First-principles data

Formula; Space group; System; lab value; Functional; Remark; Result
Co2NiSi6; P-3m1; neutral nitrogen in an interstitial position, 36-atom cell, μi = μi(pure element); -; vdW-DF-cx; doubtful: it includes the strain energy of another functional's geometry; defect formation energy 1.25 eV
SnSi4C3Ge2; P3m1; neutral vacant silicon site (site 3 of 4), 30-atom cell, μi = μi(pure element); -; r²SCAN; -; defect formation energy 2.25 eV
LaCI; -; neutral vacant carbon site in a sheet, supercell size: 24 atoms; -; PBEsol; -; "distance between the outermost atomic planes 7.352 angstrom; mean radial displacement of the defect's first coordination shell (positive outward) -0.632 angstrom; maximum host-atom displacement Δr_max 0.632 angstrom"
galena (PbS); Fm-3m; (001) facet, d_slab = 12.0 Å; PbS (Fm-3m): electron affinity 4.6 eV (300 K); HSE06; -; EA 2.95 eV
V2AlC MAX phase; -; boron dopant on a carbon site, 1 in every 8 substituted; -; PBEsol; -; energy of substitution 0.81 eV
tetragonal YOCl; P4/nmm; (100) surface, 9.8 Å film; -; PBE; -; surface energy 0.71 J/m^2
SrAg2Si2; I4/mmm; tin dopant on a silicon site, 1 in every 10 substituted; -; r²SCAN; -; DOS within ~0.4 eV of EF 0.303 states/eV per atom
TiMoPt2Ni2; Cm; -; -; PBEsol; -; volume per atom 13.5 Å^3/atom
Nb2TaMoS4Se4; -; freestanding sheet; -; PBE; -; calculated band gap Eg 0.00 eV
Si; -; (001) facet, hydrogen-terminated film, 12.2 Å thick; -; r²SCAN; -; surface energy γ relative to the bulk crystal and gas-phase H2 0.520 J/m^2
beta-Si3N4; -; (0001) facet, d_slab = 5.8 Å; Si3N4 (amorphous): electron affinity 2.1 eV; r²SCAN; -; EA 3.55 eV
InGaNAs; P3m1; (11-20) facet, d_slab = 5.6 Å; -; PBE; -; "nearest-neighbor distance averaged over all atoms 2.170 angstrom; slab thickness d between the centres of the outermost atoms 4.792 angstrom; minimum interatomic distance 1.913 angstrom"
NaCl-type SrTe; -; (110) facet, d_slab = 4.8 Å; SrTe (Fm-3m): electron affinity 2.4 eV (temperature dependence of conductivity and thermionic emission); HSE06+D3(BJ); -; EA 2.21 eV
B2 RhAl; Pm-3m; (110) surface, 17.0 Å film; -; PBEsol; -; work function 4.84 eV
BN; Fmm2; sheet, 5 layers; BN (cubic, F-43m): electron affinity -0.3 eV; rev-vdW-DF2; -; EA 1.76 eV
thortveitite-type Y2Si2O7; -; antimony dopant on a silicon site, 1 in every 6 substituted; -; vdW-DF-C09; -; "total spin magnetic moment of the cell 1 μB; maximum spin magnetic moment on a single atom 0.330 μB"
Ge2CO2; I-4m2; neutral germanium-on-carbon antisite defect, -0.5% biaxial strain in the (001) plane of the ordered structure, 25-atom supercell; -; PBE+D3(BJ); -; "mean radial displacement of the defect's first coordination shell (positive outward) 0.321 angstrom; maximum host-atom displacement Δr_max 0.330 angstrom"
MnZn; Pm-3m; (110) surface, 12.7 Å film; -; LDA; not the ground state; work function 4.53 eV
B8 AlAs; -; neutral vacant aluminum site, supercell size: 72 atoms; -; PBE; doubtful; DOS within ~0.4 eV of EF 0.283 states/eV per atom
Ge3Si2C; Imm2; -; -; GFN1-xTB (tight binding); -; DOS within ~0.4 eV of EF 0.074 states/eV per atom
InGa2N3; Cm; -; -; PBE; -; conduction-band effective mass 0.08 m_e
ordered Sr0.5Ca0.5F2; P4/mmm; (101) facet, d_slab = 12.9 Å; -; PET-MAD-S 1.6+D3(BJ) (machine-learned potential); -; surface energy 0.56 J/m^2
K2MgH2F2; I4/mmm; (001) facet, d_slab = 6.6 Å; -; PBEsol; -; EA 0.74 eV
matlockite-type SrFBr; P4/nmm; (100) facet, d_slab = 6.3 Å; -; PET-OMat-S (machine-learned potential); -; surface energy 0.45 J/m^2